With hybrid DFT (HSE06), we obtain for Mg2ZnHg3Se3Te3 (Cm) a mean Hg-site bond distance (CN = 4) of 2.754 Å.
With hybrid DFT (HSE06), we obtain for ZnMg5TeS2Se3 (P1, No. 1) (remark: doubtful: it includes the strain energy of another functional's geometry) a formation energy referenced to the R3 phases of Mg5ZnS3Se3 and Mg5ZnTe3Se3 of 2.230 meV atom⁻¹.
Calculations on cubic spinel zinc silicate with OFR2 yield a volume of 10 Å^3/atom. Measurements on Zn2SiO4 (R-3) find a volume of 12.52 Å³/atom (diffraction).
With hybrid DFT (HSE06), we obtain for ordered HgS0.75Te0.125Se0.125 (Pm, No. 6) (remark: doubtful: the gap is so narrow that the bands may be inverted) an effective mass of electrons of 0.03 m_e.
With B1WC, we obtain for ZnBa2SeO6 (Fm-3m, No. 225) (biaxial ε_∥ = +2.4%, (001) plane) a volume of 13 Å^3/atom.
Calculations on SnPb7Se8 (P4/mmm, No. 123) with DFT (r2SCAN) yield an E_form of -0.6 eV per atom.
Calculations on AgCuTi (P6_3/mmc, No. 194) with DFT (PBEsol) yield a volume of 15 Å^3/atom.
With HLE17, we obtain for AlIrCoTi (Pmmm, No. 47) (lattice parameters set to TiCoNiAl values) a DOS within ~0.2 eV of E_F of 0.386 states/eV per atom, an average v_F of 4.038 10⁵ m/s, a spin polarization near E_F of 68.53 % and a largest on-site spin moment of 1.106 μB.
With GFN1-xTB (tight binding), we obtain for InGa2AlP4 (C2/m) (remark: without LO-TO splitting) a highest-frequency Γ mode without LO–TO splitting of 269 cm-1.
Calculations on wurtzite cadmium sulfide (P6_3mc, No. 186) (under uniaxial strain of +1% in the [0001] direction) with hybrid DFT (HSE06) yield a calculated smallest valence-to-conduction band gap at the same k-point of 2.180 eV. As measured, unstrained CdS (greenockite, P63mc) has a band gap of 2.4 eV.
With SevenNet-0 (machine-learned potential), we obtain for Sn3InAg8 (Imm2, No. 44) a transverse acoustic velocity v_T in polycrystalline form of 0.978 km s⁻¹ and a Debye temperature from elastic constants of 121.5 K.
With hybrid DFT (HSE06), we obtain for TeO2 (C2) (-1.5% biaxial strain in the (100) plane) a calculated bandgap of 4.4 eV. Measurements on unstrained TeO2 (P41212) find a band gap of 3.58 eV (powder, 295 K, diffuse reflectance).